{"compound": "FeAl", "space_group": "Pm-3m, cubic", "method": "GGA-PBEsol", "density of states within about 0.4 eV of the Fermi level [states/eV per atom]": 1.167, "spin polarisation near the Fermi level [%]": -58.91, "largest spin moment on one atom [μB]": 0.722, "expt.": "ordered moment = 0 μB (for Fe)"}
{"compound": "NaSbW2O8", "space_group": "I-4, tetragonal", "method": "PET-OMAD-S (machine-learned potential)", "lowest optical phonon at the zone centre (negative if imaginary) [cm⁻¹]": -76.88}
{"compound": "ordered InP0.75Sb0.25", "space_group": "Pmm2, orthorhombic", "method": "DFT-LDA", "lowest optical phonon at the zone centre (negative if imaginary) [cm⁻¹]": 43.31}
{"compound": "In2GaAlSb3As", "space_group": "P1", "method": "r2SCAN+SOC", "remark": "doubtful: it includes the strain energy of another functional's geometry", "formation energy [eV per atom]": -0.29}
{"compound": "MgSrPdAg", "space_group": "R3m, rhombohedral", "method": "r2SCAN+D3(BJ)", "volume [Å³ per atom]": 23.9}
{"compound": "MgCd2Zn4O7", "space_group": "R3m, rhombohedral", "method": "MACE-MPA-0 (machine-learned potential)", "volume [Å³ per atom]": 13.6}
{"compound": "ZrNbN2", "space_group": "P-6", "method": "r²SCAN", "phonon-limited resistivity at 300 K [μΩ cm]": 95.3}
{"compound": "Ba2Sb2O7", "space_group": "Imma, orthorhombic", "method": "HSE", "lowest optical phonon at the zone centre (negative if imaginary) [cm⁻¹]": 38.18}
{"compound": "SrEuIr4Ge4", "space_group": "Cmmm, orthorhombic", "method": "MACE-MPA-0 (machine-learned potential)", "bulk modulus [GPa]": 92}
{"compound": "K2ThSnSe2S2", "space_group": "P2/m, monoclinic", "method": "PET-MAD-S 1.6+D3(BJ) (machine-learned potential)", "bulk modulus [GPa]": 35}
{"compound": "V2CuRuNi2Ga2", "space_group": "C222, orthorhombic", "method": "SG4", "density of states within about 0.2 eV of the Fermi level [states/eV per atom]": 0.849}
{"compound": "CuGaC4P4", "space_group": "P-43m, cubic", "method": "DFT-LDA", "hole mass (harmonic mean over directions) [m_e]": 1.205, "elastic constant C11 [GPa]": 41.46, "elastic constant C12 [GPa]": 43.14, "elastic constant C44 [GPa]": -2.68, "highest zone-centre vibration of the computed cell [cm⁻¹]": 1440}